DFT results

We ran PBE on Pt2NiCu3 (P-3m1) (-1% biaxial strain in the (0001) plane) and found that its lattice constant a is 2.664 Å, its lattice constant c is 12.84 Å, its density is 13.46 g/cm³, its mean distance to the nearest neighbour is 2.602 Å, its shortest distance from Ni to its first shell of neighbours is 2.657 Å and its longest distance from Ni to its first shell of neighbours is 2.664 Å.
When Al3SbAs2 (P3m1) (+6.75% shear strain between [11-20] and [1-100]) is calculated with HSE06@PBE, the calculated smallest direct gap is 0.873 eV.
As measured, CdO (Fm-3m) has a volume of 12.95 Å³/atom (diffraction). When rock-salt cadmium monoxide is calculated with r2SCAN, the volume is 13.2 Å³/atom.
We ran HSE06@PBE on SnSiO4 (C2) and found that its calculated smallest direct gap is 5.068 eV.